Simulation summary

HfTi2N3 (C2/m), Immm order | GGA-PBE | cell volume per atom: 10.4 Å^3/atom
EuGe2-type calcium disilicide | GGA-PBEsol | cell volume per atom: 20.9 Å^3/atom; vs observed: volume = 22.25 Å³/atom (diffraction)
ScGaZnO4 (R3m, no. 160) | GGA-PBEsol | cell volume per atom: 11.3 Å^3/atom
W3VS7Se (P3m1), +2.4% biaxial strain in the (0001) plane | PBE+D3(BJ) | cell volume per atom: 18.1 Å^3/atom
GdRuSn4 (I4/mcm, no. 140) | PBE+U | cell volume per atom: 24.6 Å^3/atom
alpha-cristobalite silica (P4_12_12, no. 92), [110] axis strained uniaxially by -2% | PET-OMat-S (machine-learned potential) | cell volume per atom: 15.0 Å^3/atom; vs observed: unstrained SiO2 (P41212): volume = 14.35 Å³/atom (diffraction)
CuAu-ordered InGaSb2 (P-4m2, no. 115), (001) plane strained biaxially by +0.5% | GGA-PBE | cell volume per atom: 33.8 Å^3/atom
ZrS2 (zirconium disulfide) (P4_2/nmc, no. 137) | SevenNet-l3i5 (machine-learned potential) | cell volume per atom: 21.4 Å^3/atom
Sc4SeTe5 (Cm, no. 8), at 4 GPa | vdW-DF2 | cell volume per atom: 29.0 Å^3/atom
SiGe (C2/m, no. 12) | GFN1-xTB (tight binding) | cell volume per atom: 23.1 Å^3/atom
Ga4Sb3P (P-43m) | SevenNet-0 (machine-learned potential) | cell volume per atom: 27.4 Å^3/atom
δ3-molybdenum mononitride, [1-100] axis strained uniaxially by -1% | r2SCAN meta-GGA | cell volume per atom: 10.0 Å^3/atom; vs observed: unstrained MoN (P63mc): volume = 10.01 Å³/atom (diffraction)